1. cubic trilithium antimonide: PET-MAD-S 1.6+D3(BJ) (machine-learned potential) volume 16.7 Å³/atom; vs experiment: volume = 17.64 Å³/atom (diffraction)
2. trigonal barium silicide (P$\bar{3}$m1, No. 164): HSEsol volume 24.7 Å³/atom; vs experiment: volume = 25.20 Å³/atom (diffraction)
3. PdIn$_{7}$Au$_{4}$ (P$\bar{4}$3m, No. 215): hybrid DFT (HSE06) volume 23.0 Å³/atom
4. AuSb (P2$_{1}$/m, No. 11): PET-OMat-S (machine-learned potential) volume 23.1 Å³/atom
5. Zr$_{3}$Si$_{3}$N$_{8}$ (R$\bar{3}$m, No. 166): DFT (r2SCAN) volume 10.9 Å³/atom
6. AlGa$_{2}$ScN$_{4}$ (P3m1, No. 156), (0001) biaxial strain, ε = -4.5%: OFR2 volume 11.1 Å³/atom
7. Co$_{2}$Si$_{2}$Ge (P$\bar{3}$m1, No. 164): DFT (PBEsol) volume 12.3 Å³/atom
8. Al$_{5}$InAs$_{3}$P$_{3}$ (P3m1, No. 156): HISS volume 22.2 Å³/atom